Benchmark for β-ZnP2 (P21/c)

Static dielectric constant
- calculated, r2SCAN: 10.1
- experiment: 10.1 (along b)

Band gap
- calculated, r2SCAN: 0.97 eV
- calculated, TASK: 1.34 eV
- calculated, HSE06: 1.44 eV
- calculated, LDA: 0.63 eV
- calculated, r2SCAN+rVV10: 0.94 eV
- calculated, PBE: 0.75 eV
- calculated, evGW0: 1.66 eV
- calculated, LAK: 1.24 eV
- calculated, rev-vdW-DF2: 0.73 eV
- calculated, PBE+D3: 0.77 eV
- calculated, GLLB-SC: 1.39 eV
- calculated, DD-RSH-CAM with spin-orbit coupling: 1.46 eV
- calculated, HSE06@PBE: 1.46 eV
- calculated, DD-r2SCANH with spin-orbit coupling: 1.50 eV
- experiment: 1.6 eV (beta, monoclinic, exciton optical spectroscopy)
- experiment: 1.6 eV (black modification (type 2), single crystal, 2 K, from D exciton series, E perpendicular to c)

Bulk modulus
- calculated, r2SCAN+rVV10: 78 GPa
- calculated, r2SCAN: 76 GPa
- experiment: 64.5 GPa (single crystal, ultrasonic velocities)

Density
- calculated, HSE06: 3.53 g/cm³
- calculated, LAK: 3.46 g/cm³
- calculated, r2SCAN: 3.59 g/cm³
- calculated, r2SCAN+rVV10: 3.63 g/cm³
- calculated, PBE: 3.497 g/cm³
- experiment: 3.55 g/cm³ (β, monoclinic)

Debye temperature
- calculated, r2SCAN: 443 K
- experiment: 288 K (β, monoclinic)